Computed values

## magnesium zinc oxide MgZn2O3 (Cmc21), Cmc21-type order, 33% pairs of dissimilar atoms
PBE0@PBE results
computed E_g: 3.83 eV
experiment: MgZn2O3 (alloy, P63mc): band gap = 3.99 eV (film, optical transmission)

## Nb4ZrN5 (R-3m)
PET-OMat-S (machine-learned potential) results
elastic tensor component C44: 152.5 GPa
ν (Hill average): 0.353
polycrystalline longitudinal elastic wave velocity v_l: 6.934 km s⁻¹
transverse sound velocity v_t of the polycrystalline aggregate: 3.301 km s⁻¹
Debye characteristic temperature from elastic data: 493.3 K

## scandium indium gallium nitride ScIn2GaN4 (Cm)
PBE results
ρ: 5.711 g/cm^3
mean NN distance: 2.055 Å
a-axis lattice constant: 12.65 Å
b lattice parameter: 3.478 Å
cell parameter along the c axis: 6.003 Å
conventional unit-cell parameter β: 118.2 °

## NbC (niobium monocarbide) (P-6m2), keeping the NbN lattice
optB88-vdW results
density of electronic states g(E) within roughly 0.2 eV on either side of the Fermi level: 0.740 states/eV per atom
⟨v_F⟩: 4.024 10⁵ m/s

## MnSnNBi (P3m1)
r²SCAN results
remark: not the ground state
magnetic moment per atom: 1.10 μB/atom

## MgZn5Se3Te3 (P3m1), +3.38% shear strain between [11-20] and [0001]
PBE+U results
E_strain: 1.665 meV/atom
τ: 0.583 GPa

## yttrium indium nitride Y2InN3 (Immm)
PBE results
remark: doubtful
harmonic mean of the directional hole effective masses: 0.635 m0

## tantalum niobium nitride Ta2NbN3 (R32), -0.8% equibiaxial strain in (10-10)
r²SCAN results
remark: without LO-TO splitting
highest phonon wavenumber at q = 0 (without LO–TO splitting): 600 cm^-1

## zirconium nickel antimonide ZrNiSb (Pnma)
PBE results
largest on-site spin moment: 0.000 μB

## ZnTe (zinc telluride)
r²SCAN results
mean atomic volume: 28.6 Å³ per atom
experiment: volume = 28.22 Å³/atom (diffraction)

## sodium silver lithium sulfide NaAg3Li4S4 (P-43m)
MACE-MPA-0 (machine-learned potential) results
mean atomic volume: 18.7 Å³ per atom

## CV2 (P-3m1)
PET-MAD-S 1.6 (machine-learned potential) results
mean atomic volume: 10.7 Å³ per atom
experiment: CV2 (Pbcn): volume = 10.99 Å³/atom (diffraction)